PbSi3C3Sn (P3m1), -1.5% uniaxial strain along [11-20] by DFT (LDA) (remark: doubtful: the cells may differ in a second way, such as a distortion that only some of them made, so their differences needn't come from the stated change) → average DOS within approximately ±0.4 eV of the Fermi level 0.199 states/eV per atom
vacancy-ordered double perovskite Cs2SnI6 by DFT-PBE → longitudinal sound velocity vl (polycrystalline) 1.740 km/s, transverse acoustic velocity vT in polycrystalline form 0.904 km/s, Debye temperature ΘD from the average sound velocity 83.54 K
BaSnO2S (P4/mmm) by DFT-PBE (remark: doubtful) → average DOS within approximately ±0.2 eV of the Fermi level 0.094 states/eV per atom
platinum sulfide (PtS) (P4_2/mmc), -0.75% biaxial strain in the (001) plane by DFT-PBEsol → min. optical phonon freq. at Γ (imag. as negative) 107.6 cm-1
palladium nickel silicide (PdNiSi) (P-62m), +1% biaxial strain in the (11-20) plane by rVV10 → average DOS within approximately ±0.2 eV of the Fermi level 0.252 states/eV per atom
lead scandium tantalum oxide (Pb2ScTaO6) (P4/mmm), at 2 GPa by DFT-HSE06 → theoretical minimum direct band gap 3.137 eV
gallium sulfide (GaS), 2D sheet, +1.5% uniaxial strain in its plane, at right angles to a shortest lattice vector by PBE+D4 → VBM depth below vacuum 6.3 eV
WMoN2 (Pmm2) by PET-OMat-S (machine-learned potential) → Hill shear modulus 133.5 GPa, Young's modulus (Voigt–Reuss–Hill average) 355.7 GPa
TiWRu2 intermetallic (P4/mmm) by PET-MAD-S 1.6 (machine-learned potential) → c44 92.74 GPa, isotropic Poisson ratio (VRH) 0.314, longitudinal sound velocity vl (polycrystalline) 5.217 km/s, transverse acoustic velocity vT in polycrystalline form 2.719 km/s, Debye temperature ΘD from the average sound velocity 370.5 K
BePr3PSe4 (P-43m), at 3 GPa by DFT-PBEsol → total magnetic moment per atom 0.7 Bohr magnetons per atom
Sn4C3Ge (P3m1), -1% uniaxial strain along [1-100] by rev-vdW-DF2 → average DOS within approximately ±0.2 eV of the Fermi level 0.248 states/eV per atom, energy difference ΔE with respect to the unstrained lattice 0.466 meV atom⁻¹, tension-positive uniaxial stress -1.184 GPa
europium chromium manganese antimonide (Eu2CrMnSb4) (Imm2) by DFT-r2SCAN → mean atomic volume 26 Å3/atom
M'-type YTaO4, -1.2% biaxial strain in the (001) plane by PET-MAD-S 1.6 (machine-learned potential) → energy difference ΔE with respect to the unstrained lattice 3.141 meV atom⁻¹, ⟨σ∥⟩ (tension positive) -3.501 GPa
SnSi2O6 (C222) by DFT-PBE → theoretical band gap 3.6 eV
indium gallium phosphide (InGaP2) (Cm), +1% biaxial strain in the (001) plane by DFT-PBEsol → mean atomic volume 23 Å3/atom
silver indium tin antimonide (Ag2In2SnSb) (P-4m2) by DFT-PBEsol → formation energy 0.0 eV atom⁻¹
NaBiTiSnO6 (R3), -2% uniaxial strain along [11-20] by DFT-PBEsol → CBM effective mass 0.75 m₀
PtHgIn intermetallic (P3m1), P3m1 order with 33% unlike pairs by LAK (remark: doubtful: it includes the strain energy of another functional's geometry) → formation energy -0.2 eV atom⁻¹
NiPt intermetallic (P4/mmm), on the lattice of NiFe by DFT-PBEsol → c13 452.2 GPa, c33 661.2 GPa, c44 211.2 GPa, largest atomic spin magnetic moment 0.000 μB, isotropic Poisson ratio (VRH) 0.358, longitudinal sound velocity vl (polycrystalline) 6.466 km/s [experimental value: unstrained Ni0.5Pt0.5 (alloy, Fm-3m): ordered moment 0.28 μB (for Ni, magnetic diffuse neutron scattering)]
GeBi2Se2Te2 (Pmm2) by DFT-PBE → crystal density 6.529 g/cm³, ⟨dNN⟩ 2.805 Å, unit-cell parameter a 5.980 Å, b-axis length 6.133 Å, lattice parameter c 12.53 Å, mean first-shell distance at the Bi site 3.022 Å
InGaY2N4 (P-42m) by DFT-PBE → min. optical phonon freq. at Γ (imag. as negative) 122.4 cm-1
SiGe (Pmma) by DFT-PBE → mean atomic volume 22 Å3/atom
cerium titanium aluminum oxide (Ce2TiAlO6) (P4/mmm) by MACE-MPA-0 (machine-learned potential) → formation energy -3.3 eV atom⁻¹
PtCuTi intermetallic (F-43m) by DFT-PBEsol → average DOS within approximately ±0.2 eV of the Fermi level 1.323 states/eV per atom, mean magnitude of the group velocity on the Fermi surface 2.779 10⁵ m/s, spin polarization P close to the Fermi level 14.27 %, largest atomic spin magnetic moment 0.541 μB